Simulation summary

DD-r2SCANH with spin-orbit coupling gives cubic Cs<sub>2</sub>PbF<sub>6</sub> [Fm-3m, No. 225] an excess of the least direct gap over the band gap by DD-r2SCANH of 0.00 eV.
r2SCAN+rVV10 gives monoclinic RbCuCrF<sub>6</sub> [C2, No. 5] a volume of 14.1 Å³ per atom.
r2SCAN+U predicts that orthorhombic Na<sub>3</sub>CoO<sub>4</sub> [Pmn2<sub>1</sub>, No. 31] has a theoretical band gap of 0.91 eV.
r²SCAN predicts that cubic Pd<sub>4</sub>InSb<sub>12</sub> [Im-3, No. 204] has a formation energy of -0.22 eV per atom.
r2SCAN+rVV10 gives hexagonal iron dichloride (FeCl<sub>2</sub>) [P6<sub>3</sub>/mmc, No. 194] a net magnetic moment of 0.00 μB per atom. In experiments on FeCl2 (R-3m), the saturation moment per atom is 1.467 μB (single crystal, in a saturating field, 4.2 K, saturation magnetisation above the metamagnetic transition).
HSE06+D3 predicts that Sr2Cd3I10 [P-3m1] has a net magnetic moment of 0.00 μB per atom.
r2SCAN+U predicts that orthorhombic vanadium ferrite (Fe<sub>2</sub>VO<sub>4</sub>) [Cmmm, No. 65] has a density of 4.72 g/cm³ and an energy above competing phases of 119 meV/atom.
r²SCAN predicts that cubic Ba<sub>2</sub>ZrTiO<sub>6</sub> [Fm-3m, No. 225] has a net magnetic moment of 0.00 μB per atom.
an independent-particle absorption spectrum (r2SCAN, shifted to HSE06's gap) gives tetragonal NaInAl<sub>2</sub>S<sub>4</sub> [P4/mcc, No. 124] (gap: HSE06, wavelength: 589, thickness: 500) a theoretical height of the onset of absorption above the band gap of 0.00 eV and a birefringence at 589 nm of 1.073.
r²SCAN predicts that trigonal TbThN<sub>2</sub>F [P3m1, No. 156] (remark: 4f levels left out) has a theoretical least direct gap of 2.48 eV.
HSE06 predicts that rhombohedral RbScO<sub>2</sub> [R-3m, No. 166] has a theoretical least direct gap of 5.32 eV, a density of 4.61 g/cm³ and an energy above competing phases of 17 meV/atom.
r2SCAN+rVV10 predicts that trigonal Ba<sub>3</sub>HgCd<sub>5</sub>P<sub>6</sub> [P31m, No. 157] has a density of 5.94 g/cm³, an energy above competing phases of 19 meV/atom and a cohesive energy of 3.07 eV/atom.
r²SCAN gives MnCoIrSi [F-43m] a density of 11.23 g/cm³, a cohesive energy of 5.50 eV/atom and a states at Fermi level of 0.219 per eV per atom.
r2SCAN+U+rVV10 predicts that trigonal NaMnRuBr<sub>6</sub> [P312, No. 149] has a density of 4.51 g/cm³ and an energy above competing phases of 42 meV/atom.
DD-RSH-CAM with spin-orbit coupling predicts that cubic Fr<sub>2</sub>NaAcCl<sub>6</sub> [Fm-3m, No. 225] has a theoretical excess of the least direct gap over the band gap by DD-RSH-CAM of 0.00 eV.
r²SCAN gives Ni2PdO4 [Fd-3m] a volume of 10.4 Å³ per atom.
r²SCAN gives SrTl [Pm-3m] a bulk modulus of 30 GPa.
r2SCAN+rVV10 predicts that triclinic WICl [P1, No. 1] (no spin) has a volume of 27.5 Å³ per atom.
r²SCAN gives monoclinic Mn<sub>2</sub>GeAs<sub>3</sub> [Cc, No. 9] a largest atomic moment of 4.09 μB, a magnetisation of 0.74 T, a size of the spin polarisation at Fermi level of 100 % and a lead of parallel spins over the best other order of 5 meV per magnetic atom.
HSEsol predicts that Cu2ZnSiSe4 [Pmn21] has a theoretical least direct gap of 1.71 eV, a density of 5.36 g/cm³ and an energy above competing phases of -16 meV/atom. Measurements on it find a smallest direct gap of 2.35 eV (wurtz-stannite, 300 K) and a density of 5.22 g/cm³ (orthorhombic, experimental density).
r2SCANh predicts that scheelite strontium tungsten oxide [I4<sub>1</sub>/a, No. 88] has a net magnetic moment of 0.00 μB per atom.
G0W0@r2SCAN gives NaLiS [Pnma] a theoretical excess of the least direct gap over the band gap by G0W0, before the exciton of 0.00 eV.
r²SCAN predicts that tetragonal TiCoZnAl<sub>4</sub> [P4/mmm, No. 123] has a net magnetic moment of 0.00 μB per atom.
HSE06+D3 gives rhombohedral KCuGa<sub>2</sub>Ge<sub>2</sub> [R-3m, No. 166] a theoretical band gap of 0.00 eV.
r²SCAN gives monoclinic CuNiO(PO<sub>4</sub>) [C2/m, No. 12] a largest atomic moment of 1.12 μB, a magnetisation of 0.00 T and a lead of parallel spins over the best other order of -32 meV per magnetic atom.
r2SCAN+rVV10 predicts that hexagonal CuZrNb<sub>2</sub>S<sub>6</sub> [P6<sub>3</sub>/mcm, No. 193] (no spin) has a density of 4.91 g/cm³, a cohesive energy of 5.45 eV/atom and a states at Fermi level of 0.85 per eV per atom.
r²SCAN predicts that hexagonal LaMgPTe [P6<sub>3</sub>mc, No. 186] has a volume of 30.2 Å³ per atom.
r²SCAN predicts that orthorhombic ZrIrGa<sub>2</sub> [Cmcm, No. 63] has a bulk modulus of 162 GPa.
r²SCAN gives cubic Ca<sub>2</sub>CrReO<sub>6</sub> [Fm-3m, No. 225] a largest atomic moment of 2.15 μB, a magnetisation of 0.10 T and a size of the spin polarisation at Fermi level of 100 %.
HSE06 predicts that cubic perovskite strontium metasilicate has a theoretical band gap of 4.73 eV.
r2SCAN+D4 predicts that hexagonal IrSeI [P6<sub>3</sub>mc, No. 186] has a formation energy of -0.18 eV per atom.
r²SCAN gives rhombohedral CsAu<sub>2</sub>Sb [R-3m, No. 166] a net magnetic moment of 0.00 μB per atom.